{"compound": "Cu4Ba2O5Br2", "space_group": "I4/m, tetragonal", "method": "r²SCAN+rVV10", "largest atomic moment [μB]": 0.53, "magnetisation [T]": 0.00, "lead of parallel spins over the best other order [meV per magnetic atom]": -102}
{"compound": "CoKS2", "space_group": "I-4m2, tetragonal", "method": "r²SCAN", "volume [Å³/atom]": 21.7}
{"compound": "CoMnO4H2", "space_group": "Fdd2, orthorhombic", "method": "r²SCAN+U", "energy of formation [eV/atom]": -1.43}
{"compound": "ordered Cs0.5Rb0.5TcCl3", "space_group": "Fm-3m, cubic", "method": "HSE06", "calculated least direct gap [eV]": 2.98}
{"compound": "LuZnScTe4", "space_group": "C2/m", "method": "r²SCAN+rVV10", "density [g/cm³]": 6.20, "energy above competing phases [meV/atom]": 68, "cohesive energy [eV/atom]": 4.08}
{"compound": "copper manganese antimonide (MnCuSb)", "space_group": "P4/nmm, tetragonal", "method": "r²SCAN", "largest atomic moment [μB]": 4.13, "magnetisation [T]": 0.00, "size of the spin polarisation at Fermi level [%]": 0.0, "lead of parallel spins over the best other order [meV per magnetic atom]": -46.2, "measured": "MnCuSb (F-43m): ordered moment = 3.9 μB (for Mn, at a low temperature, by neutron diffraction, on a powder and a single crystal)"}
{"compound": "SnCr3C", "space_group": "Pm-3m, cubic", "method": "r²SCAN", "bulk modulus [GPa]": 118}
{"compound": "AlMg2Si2N5", "space_group": "Cc, monoclinic", "system": "spin-paired calculation", "method": "r²SCAN", "volume [Å³/atom]": 10.6}
{"compound": "AlZn2CsS4", "space_group": "Ima2, orthorhombic", "method": "PBE", "energy of formation [eV/atom]": -1.04}
{"compound": "spinel Al2HgS4", "method": "r²SCAN", "energy of formation [eV/atom]": -0.97}
{"compound": "PtYb", "space_group": "P63/mmc, hexagonal", "method": "PBE", "volume [Å³/atom]": 23.9, "measured": "PtYb (Pnma): volume = 20.63 Å³/atom (diffraction)"}
{"compound": "CdCs2S2", "space_group": "Ibam, orthorhombic", "method": "r²SCAN", "energy of formation [eV/atom]": -1.20}
{"compound": "AlFe2O4 spinel", "space_group": "Fd-3m, cubic", "method": "r²SCAN+U", "net moment [μB/atom]": 0.00}
{"compound": "CrN", "space_group": "I4/mmm", "method": "r²SCAN", "net moment [μB/atom]": 0.39}
{"compound": "Pr3SbTe3", "space_group": "R3c, rhombohedral", "method": "PBE", "energy of formation [eV/atom]": -1.39}
{"compound": "CrMnTl2Cl6", "space_group": "P21/c, monoclinic", "method": "r²SCAN+U", "spin polarisation of a current along its best direction [%]": 0.0, "largest altermagnetic splitting [eV]": 0.00, "mean altermagnetic splitting [eV]": 0.000, "lead of the best altermagnetic order over the best other [meV per magnetic atom]": -4.6}
{"compound": "Ni4MnCa", "space_group": "F-43m, cubic", "method": "r²SCAN", "energy of formation [eV/atom]": -0.11}
{"compound": "TlLuSe2O6", "space_group": "P-3m1, trigonal", "method": "r²SCAN", "volume [Å³/atom]": 21.1}
{"compound": "ScNa3Cl6", "space_group": "P42/mmc, tetragonal", "method": "HSE06", "calculated band gap [eV]": 5.25}
{"compound": "Nd2Au3Sn6", "space_group": "I4mm", "method": "r²SCAN", "remark": "4f moments left out", "net moment [μB/atom]": 0.00}
{"compound": "MgMn2GaN", "space_group": "P4/mmm", "method": "r²SCAN", "spin polarisation of a current along its best direction [%]": 26, "largest altermagnetic splitting [eV]": 1.84, "mean altermagnetic splitting [eV]": 0.497, "lead of the best altermagnetic order over the best other [meV per magnetic atom]": 31.7}
{"compound": "Al8Mn4Sc", "space_group": "I4/mmm, tetragonal", "method": "r²SCAN", "largest atomic moment [μB]": 2.60, "magnetisation [T]": 0.00, "size of the spin polarisation at Fermi level [%]": 0.0, "lead of parallel spins over the best other order [meV per magnetic atom]": -22}
{"compound": "Be5Os", "space_group": "F-43m, cubic", "method": "r²SCAN", "density [g/cm³]": 7.41, "energy above competing phases [meV/atom]": 110, "cohesive energy [eV/atom]": 4.70, "states at Fermi level [per eV per atom]": 0.55}
{"compound": "MoCuKS4", "space_group": "P4/nbm, tetragonal", "method": "r²SCAN", "density [g/cm³]": 2.97, "energy above competing phases [meV/atom]": 21, "cohesive energy [eV/atom]": 4.00}